| formula | symmetry | case | experimental value | theory | remark | electron affinity [eV] |
|---|---|---|---|---|---|---|
| CaTiF₆ (calcium fluorotitanate) | Fm3̄m | (001)-oriented surface, 16.5 Å film | - | PBEsol | - | 4.7 |
| BaLa2SnO6 | P21/c | (001) surface, 13.1 Å film | - | PBEsol | - | 1.2 |
| K₂SCl₆ | C2/m | (001)-oriented surface, 11.1 Å film | - | PBEsol+D3 | - | 4.3 |
| CuGePS | R3m | (112̄0)-oriented surface, 3.7 Å film | - | HISS | - | 3.9 |
| LiNaTe | Pnma | (100)-oriented surface, 11.4 Å film | - | r2SCAN | - | 3.5 |
| Ba₂HgSbBi | Cmc2₁ | (100)-oriented surface, 9.8 Å film | - | PBEsol | - | 2.9 |
| TiHf₂S₅Se | Cm | 2D form, 2 layers | - | HISS | - | 5.2 |
| AsSeCl | P63mc | sheet, 1 layer | - | r2SCAN+D4 | doubtful | 5.3 |
| ZrSnSe4 | P2/c | sheet, 2 layers | - | HSEsol | doubtful: this k-mesh is coarse for a metal | 5.5 |
| SiGe | P4₁22 | (001)-oriented surface, 9.7 Å film, hydrogen-capped | - | HSE06 | - | 3.4 |
| TiBaS₄ | C2/c | (001)-oriented surface, 5.6 Å film | - | HSE06 | - | 3.1 |
| ZnSnTe₂ | P6₃mc | 2D form, 2 layers | - | r2SCAN+D3(BJ) | doubtful | 5.5 |
| Al₂InP₂As | I4̄m2 | (100)-oriented surface, 4.0 Å film | - | HISS | - | 3.3 |
| ScAlO₃ (scandium orthoaluminate) | - | slab model of the (010) surface, about 8 Å thick (on the ordered crystal's own axes) | - | r2SCAN | - | 1.5 |
| AlScN₂ | P3m1 | (112̄0)-oriented surface, 6.6 Å film | - | optB88-vdW | - | 2.1 |
| SnW₄S₁₀ | Cm | 2D form, 2 layers | - | GAM | doubtful | 5.3 |
| SnCsS₃ | - | slab model of the (110) surface, about 7 Å thick | - | HISS | - | 2.6 |
| ZnTe (zinc telluride) | R3̄m | 2D form, 2 layers | ZnTe (F-43m): electron affinity 3.53 eV | PBEsol+D3(BJ) | - | 4.3 |
| BiLuO₂ | R3̄m | (112̄0)-oriented surface, 6.8 Å film | - | r2SCAN+D3(BJ) | - | 2.6 |
| Cd₃Mg₂Te₅ | I4̄m2 | (100)-oriented surface, 6.9 Å film | - | HSE06 | - | 3.4 |
| CuCdAlTe3 | Cm | (010) surface, 4.3 Å film | - | HISS | - | 3.0 |
| ThNAt | P4/nmm | 2D form, 3 layers | - | r2SCAN+D3(BJ) | - | 2.8 |
| In₂TeS₄ | I4/m | (100)-oriented surface, 14.5 Å film | - | PBEsol | - | 4.7 |
| RuTaPb₂O₆ | R3̄ | (112̄0)-oriented surface, 5.6 Å film | - | PBEsol | - | 4.0 |
| MgPb4Se5 | C2/m | (010) surface, 8.4 Å film | - | optPBE-vdW | - | 3.6 |
| MoWS₃Se | - | 2D form | - | HISS | doubtful | 4.2 |
| AgSbS | Pnma | (100)-oriented surface, 6.2 Å film | - | HSE06 | - | 4.2 |
| VZrHfS₆ | Cm | 2D form, 2 layers | - | HSEsol | doubtful | 5.8 |
| Cd2SnGeAs4 | I-42m | (100) surface, 8.8 Å film | - | r2SCAN+D3(BJ)-ATM | - | 4.9 |
| PtLi₂Br₆ | P3̄1m | 2D form, 1 layer | - | HSE06+D3 | - | 4.8 |
| GaSn₂CuO₄ | C2/m | (100)-oriented surface, 5.6 Å film | - | HISS | - | 2.3 |
| Bi₂STeI₂ | - | S_Te (q = 0) defect in a sheet, 36-atom cell | - | HISS | doubtful | 4.7 |